Computed values

ScAlN2 (P4/mmm), -1% uniaxial strain along [100] by GW (G0W0@PBE) => calculated Eg^dir 1.655 eV
Ge3SiO8 (Immm), -3.6% uniaxial strain along [100] by PBE0@PBE => calculated Eg^dir 4.950 eV
SnGeO4 (P2/c), (100) biaxial strain, ε = -1.2% by B3LYP => calculated Eg^dir 3.989 eV
PbMgS2 (P3m1) by PBEsol => calculated Eg^dir 1.548 eV
Zr2Se3S, freestanding sheet by PBEsol => calculated Eg^dir 0.387 eV
Zn4S3Se (P3m1) by r2SCAN+SOC => calculated Eg^dir 2.099 eV
PbHgSeTe (R3m) by HSEsol => calculated Eg^dir 0.828 eV
SrBaTi2O6 (Amm2) by HSE06 => calculated Eg^dir 3.861 eV [experiment: SrBaTi2O6 (alloy, Pm-3m): smallest direct gap 3.96 eV (film, optical transmittance)]
bismuth antimonate (Pnna), P = 5 GPa by HSEsol => calculated Eg^dir 4.366 eV
α-manganese monotelluride, (0001) biaxial strain, ε = +1.6% by PBE (remark: doubtful: the gap is so narrow that the bands may be crossed or inverted) => calculated Eg^dir 0.345 eV [experiment: unstrained MnTe (NiAs type, P63/mmc): smallest direct gap 1.3 eV (approximate)]
zinc-blende AlP (F-43m) by r2SCAN => calculated Eg^dir 3.784 eV [experiment: smallest direct gap 3.62 eV]
MgZnGa4O8 (F-43m) by LDA => calculated Eg^dir 2.889 eV [experiment: Zn0.5Mg0.5Ga2O4 (alloy, spinel, Fd-3m): optical gap 4.75 eV (single crystal, pseudo-direct, optical absorption)]